First-principles data

1. Sr3SnO [R-3m]: r²SCAN+rVV10 shear modulus G 35 GPa, elastic modulus 83 GPa
2. FePt [P4/nmm]: r2SCAN shear modulus G 63 GPa, elastic modulus 171 GPa; vs lab value: FePt (P4/mmm): shear modulus 90.5 GPa (293 K, electromagnetic acoustic resonance), Young's modulus 237.2 GPa (293 K, electromagnetic acoustic resonance)
3. MnSbS2Br [C2/m]: r²SCAN+rVV10 shear modulus G 27 GPa, elastic modulus 67 GPa
4. Ta4PtZn2 [Cmmm]: r2SCAN shear modulus G 108 GPa, elastic modulus 276 GPa
5. Cu3PS4 [I-42m]: r2SCAN shear modulus G 37 GPa, elastic modulus 98 GPa
6. CaYFeNbO6 [P2_1]: r2SCAN shear modulus G 65 GPa, elastic modulus 171 GPa
7. ScGaO3 [Pnma]: r2SCAN shear modulus G 94 GPa, elastic modulus 245 GPa
8. Li4Zn3S5 [I-4m2]: r2SCAN shear modulus G 35 GPa, elastic modulus 89 GPa
9. Ca3GaO [Pm-3m]: PBEsol shear modulus G 22 GPa, elastic modulus 59 GPa
10. Hf16AgC12S8 [R3m]: r2SCAN shear modulus G 36 GPa, elastic modulus 95 GPa
11. CaMgBiI [P-3m1]: r²SCAN+rVV10 shear modulus G 13 GPa, elastic modulus 33 GPa
12. SiC [Pbca]: r2SCAN shear modulus G 193 GPa, elastic modulus 451 GPa; vs lab value: SiC (alpha, P63mc): shear modulus 186 GPa (293 K); SiC (phase not stated): Young's modulus 400 GPa (fibre)